DFT results

* W4Mo [I4/m]: r²SCAN average volume per atom 15.8 Å³/atom
* Rh-Mn-Ga compound Rh$_{2}$MnGa [Fm-3m]: r²SCAN average volume per atom 13.7 Å³/atom
* AgHg2InSe4 [I-42m]: r2SCAN+rVV10 average volume per atom 28.3 Å³/atom
* Hf-Cu-In compound Hf$_{2}$Cu$_{2}$In [P4$_{2}$/mnm]: r²SCAN average volume per atom 17.3 Å³/atom
* copper cadmium gallium sulfide (CuCdGaS$_{3}$) [C222$_{1}$]: r2SCAN+rVV10 average volume per atom 20.4 Å³/atom
* rock-salt BaO: r2SCAN+rVV10 average volume per atom 21.0 Å³/atom
* TaRu [P4/mmm]: r²SCAN average volume per atom 15.7 Å³/atom [experiment: volume = 15.96 Å³/atom (diffraction)]
* CuMg24Ni7O32 [P4/mmm]: r2SCAN+U average volume per atom 9.2 Å³/atom
* strontium ruthenium oxide (Sr$_{4}$RuO$_{6}$) [R-3c]: r²SCAN average volume per atom 14.8 Å³/atom
* tantalum sulfide (Ta$_{3}$S$_{4}$) [P6$_{3}$/m]: r²SCAN average volume per atom 19.2 Å³/atom
* Hf$_{4}$AlC$_{2}$N [P6$_{3}$mc]: r²SCAN average volume per atom 14.2 Å³/atom
* CsSH [P21/m]: r2SCAN+rVV10 average volume per atom 29.7 Å³/atom
* Ni(ClO$_{4}$)$_{2}$ [R-3]: r2SCAN+U+rVV10 average volume per atom 12.4 Å³/atom
* zirconium niobium arsenide (ZrNbAs) [Pnma]: r²SCAN average volume per atom 18.3 Å³/atom
* ordered AgIn$_{0.5}$Ga$_{0.5}$Te$_{2}$ [I-4]: r2SCANh average volume per atom 32.2 Å³/atom
* lanthanum cobalt germanide (LaCoGe$_{3}$) [I4mm]: r2SCAN+rVV10 average volume per atom 18.4 Å³/atom [experiment: volume = 18.67 Å³/atom (diffraction)]